Computed values

tetragonal BeCu2Se4Sn in I-42m, no. 121, cell parameters taken from BeCu2SnS4 by DFT (r2SCAN) -> frequency of the lowest Γ-point optical mode (negative values denote imaginary frequencies) 39.10 1/cm
rhombohedral BeHgS2 in R3m, no. 160 by ωB97X -> calculated bandgap energy 6.5 eV
monoclinic AlGa3PSb3 in Cm, no. 8, +1% biaxial strain parallel to (010) by DFT (r2SCAN) -> longest Ga–neighbour distance in the first coordination sphere 2.717 Å, ε_⊥ (normal to the (010) plane) -0.522 %
RbCdIrBr4Cl2 in C2, +1.2% biaxial strain in the (100) plane by DFT (r2SCAN) -> calculated bandgap energy 2.2 eV
hexagonal LiPSr in P-6m2, no. 187, -1.2% biaxial strain parallel to (11-20) by DFT (PBEsol) (remark: without LO-TO splitting) -> top zone-centre optical mode 448 1/cm
hexagonal CuIn2Zn in P63/mmc, no. 194, cell parameters taken from IrZnIn2 by r2SCAN+SOC (remark: doubtful) -> density of states N(E) averaged over approximately E_F ± 0.2 eV 0.277 states/eV per atom
orthorhombic YZn2 in Imma, no. 74 by OFR2 (remark: doubtful: it includes the strain energy of another functional's geometry) -> ΔE_f -0.4 eV atom⁻¹ [experiment: formation enthalpy = -143.8 kJ/mol (powder, 298 K, zinc vapour pressure by dew point)]
monoclinic Pt2S3Se in Pm, no. 6 by hybrid DFT (HSE06) (remark: doubtful: it includes the strain energy of another functional's geometry) -> ΔE_f -0.4 eV atom⁻¹
hexagonal IMgNSr in P63mc, no. 186 by PET-OMAD-S (machine-learned potential) -> elastic stiffness c44 20.94 GPa, polycrystalline Poisson's ratio ν (Hill average) 0.280, v_L (polycrystal) 4.430 km s⁻¹, v_t (polycrystal) 2.448 km s⁻¹, Debye temperature from elastic constants 293.1 K
InGaAl2Sb4 in P-4m2 by DFT (r2SCAN) -> electron band mass 0.13 m_e
InAl4SbAs4 in R3m, +1% biaxial strain in the (11-20) plane, other dimensions held by HSEsol+SOC -> calculated min. direct gap 1.049 eV, strain energy E_s 2.594 meV/atom, average in-plane normal stress (+ tensile, − compressive) 1.644 GPa
L12-ordered CoPt3, +2.4% shear, axes [110] and [001] by TPSS -> magnetic moment per atom 0.7 μB per atom [experiment: unstrained Co0.25Pt0.75 (Pm-3m): saturation moment per atom = 0.7 μB]